crystal; space group; measured; functional; remark; V/N [A^3/atom]
Zn4Pt8Si3Ge; Cm, #8; -; r²SCAN; -; 16.0
orthorhombic bismuth vanadium tetraoxide; -; volume = 13.51 Å³/atom (diffraction); PBEsol; -; 13.1
Zn4HgS2Se3; Cm, #8; -; Stillinger-Weber (force field); -; 22.6
SnIrTiNa; F-43m, #216; -; HSE06; -; 16.6
CoHf2Sb; P2_1/m, #11; -; PBEsol; -; 18.8
Hg2Mg2SeTe3; Pm, #6; -; PBEsol; -; 32.2
InPdTi; P-62m, #189; -; BEEF-vdW; -; 18.0
Zn4HgSeTe4; Cm, #8; -; r²SCAN; -; 28.5
Co8SiGe3; Pm, #6; -; r²SCAN; doubtful; 11.1
Cu4Zr2TeS5; Cm; -; r²SCAN; -; 20.1
ZnMg4Se5; R3m, #160; -; r²SCAN; -; 25.5
tetragonal OsCoSr2O6; -; -; PBEsol; -; 11.8
CoIrGeSi3; Cm; -; HSE06; -; 14.2
Pb5Se4Te; Immm, #71; -; PBEsol; -; 29.3
NaH3ZnO3; P42bc; -; HSE06; -; 9.8
AgCo3IrAl3; P4mm; -; SevenNet-l3i5 (machine-learned potential); -; 13.7